## Gd2CdGe2 in P4/mbm
r²SCAN results
largest atomic moment: 7.13 μB
magnetisation: 0.00 T
size of the spin polarisation at Fermi level: 0.0 %
lead of parallel spins over the best other order: -13 meV per magnetic atom

## ThFeB in I41md
r²SCAN results
largest atomic moment: 2.14 μB
magnetisation: 0.00 T
size of the spin polarisation at Fermi level: 0.0 %
lead of parallel spins over the best other order: -147.9 meV per magnetic atom

## LiCrVF6 in P312
PBE+U results
largest atomic moment: 2.55 μB
magnetisation: 0.69 T
lead of parallel spins over the best other order: 10 meV per magnetic atom

## Rb3Cu2Cl7 in Ccce
r²SCAN+rVV10 results
largest atomic moment: 0.50 μB
magnetisation: 0.00 T
lead of parallel spins over the best other order: -77 meV per magnetic atom

## FeCoSi2 in P2_1
r²SCAN results
largest atomic moment: 0.74 μB
magnetisation: 0.28 T
size of the spin polarisation at Fermi level: 43 %
lead of parallel spins over the best other order: 24 meV per magnetic atom

## CaMn2As2 in P-3m1
r²SCAN results
largest atomic moment: 4.05 μB
magnetisation: 0.00 T
lead of parallel spins over the best other order: -329.1 meV per magnetic atom

## TcCl2F2 in I-42m
r²SCAN results
largest atomic moment: 1.63 μB
magnetisation: 0.00 T
lead of parallel spins over the best other order: -62.9 meV per magnetic atom

## MnPt3O6 in Cmmm
PBEsol results
largest atomic moment: 4.01 μB
magnetisation: 0.00 T
lead of parallel spins over the best other order: -38 meV per magnetic atom

## Ag3RuO4 in P-1
r²SCAN results
largest atomic moment: 1.41 μB
magnetisation: 0.32 T

## MnTiN2 in P6_3mc
r²SCAN results
largest atomic moment: 3.44 μB
magnetisation: 0.00 T
lead of parallel spins over the best other order: -477 meV per magnetic atom

## GdVC2 in P63/mmc
r²SCAN results
largest atomic moment: 7.02 μB
magnetisation: 1.64 T
size of the spin polarisation at Fermi level: 8 %
lead of parallel spins over the best other order: 23.2 meV per magnetic atom

## TcMnSi2 in P21
PBEsol results
remark: the magnetic order is undecided
largest atomic moment: 1.21 μB
magnetisation: 0.32 T
size of the spin polarisation at Fermi level: 22 %
lead of parallel spins over the best other order: 2 meV per magnetic atom

## SrCrRhO4 in P2_1/m
r²SCAN+U results
largest atomic moment: 2.47 μB
magnetisation: 0.00 T
lead of parallel spins over the best other order: -14 meV per magnetic atom

## TiCr2 in I4/mmm
r²SCAN results
largest atomic moment: 2.30 μB
magnetisation: 0.00 T
size of the spin polarisation at Fermi level: 0.0 %
lead of parallel spins over the best other order: -107 meV per magnetic atom

## YbUO2N in Pnma
r²SCAN results
remark: the magnetic order is undecided
largest atomic moment: 1.00 μB
magnetisation: 0.16 T
size of the spin polarisation at Fermi level: 100 %
lead of parallel spins over the best other order: 0.0 meV per magnetic atom

## TlVHBr2 in Amm2
r²SCAN+U+rVV10 results
largest atomic moment: 1.88 μB
magnetisation: 0.00 T
lead of parallel spins over the best other order: -202 meV per magnetic atom

## MnTeO4 in Cm
r²SCAN results
largest atomic moment: 3.91 μB
magnetisation: 0.74 T
size of the spin polarisation at Fermi level: 58 %
lead of parallel spins over the best other order: 8 meV per magnetic atom

## GdRh2Be2 in P-3m1
PBE results
largest atomic moment: 6.98 μB
magnetisation: 0.00 T
size of the spin polarisation at Fermi level: 0.0 %
lead of parallel spins over the best other order: -1 meV per magnetic atom

## Li5Al2Mo3O10 in Cmc21
r²SCAN+U results
largest atomic moment: 1.60 μB
magnetisation: 0.00 T
lead of parallel spins over the best other order: -516 meV per magnetic atom

## Sr2FeInO5 in Ima2
r²SCAN results
largest atomic moment: 3.75 μB
magnetisation: 0.00 T
lead of parallel spins over the best other order: -197 meV per magnetic atom

## NpRhIn5 in P4/mmm
r²SCAN results
largest atomic moment: 3.83 μB
magnetisation: 0.00 T
size of the spin polarisation at Fermi level: 0.0 %

## Cd2Fe3O8 in C2
r²SCAN results
largest atomic moment: 3.72 μB
magnetisation: 0.00 T
lead of parallel spins over the best other order: -72 meV per magnetic atom

## FeAlF6 in R-3
r²SCAN+U results
largest atomic moment: 4.13 μB
magnetisation: 0.00 T
lead of parallel spins over the best other order: -2 meV per magnetic atom

## chromium(II) selenide (CrSe) in P4_2/mmc
r²SCAN results
largest atomic moment: 3.54 μB
magnetisation: 0.98 T
lead of parallel spins over the best other order: 4.9 meV per magnetic atom
experiment: CrSe (phase not stated): ordered moment = 2.9 μB (for Cr, in the basal plane, only the component perpendicular to c; non-collinear umbrella structure, total moment is larger, neutron diffraction)

## Co3TeO6 in R3
r²SCAN+U+rVV10 results
remark: the magnetic order is undecided
largest atomic moment: 2.59 μB
magnetisation: 0.00 T
lead of parallel spins over the best other order: -12 meV per magnetic atom
experiment: ordered moment = 2.87 μB (for Co, 1.5 K, neutron powder diffraction)

## CoSnF8 in C2
r²SCAN+U results
remark: the magnetic order is undecided
largest atomic moment: 0.72 μB
magnetisation: 0.09 T
lead of parallel spins over the best other order: 0.0 meV per magnetic atom

## gadolinium vanadate (GdVO4) in I4_1/a
r²SCAN+U results
largest atomic moment: 6.89 μB
magnetisation: 0.00 T
lead of parallel spins over the best other order: -1 meV per magnetic atom

## KNiF4 in Pbam
r²SCAN+rVV10 results
remark: the magnetic order is undecided
largest atomic moment: 0.90 μB
magnetisation: 0.15 T
lead of parallel spins over the best other order: 1 meV per magnetic atom

## CaMn2N2 in Imm2
r²SCAN results
largest atomic moment: 2.91 μB
magnetisation: 0.00 T
lead of parallel spins over the best other order: -185.5 meV per magnetic atom

## Sr2FeIrO6 in P4/mmm
r²SCAN results
largest atomic moment: 3.55 μB
magnetisation: 0.61 T
size of the spin polarisation at Fermi level: 55 %
lead of parallel spins over the best other order: 8 meV per magnetic atom

## LaMn6O12 in R-3
r²SCAN+U results
largest atomic moment: 3.36 μB
magnetisation: 1.23 T
lead of parallel spins over the best other order: 14.1 meV per magnetic atom

## MnTi2Cl6 in C2/m
r²SCAN+U+rVV10 results
largest atomic moment: 4.49 μB
magnetisation: 0.00 T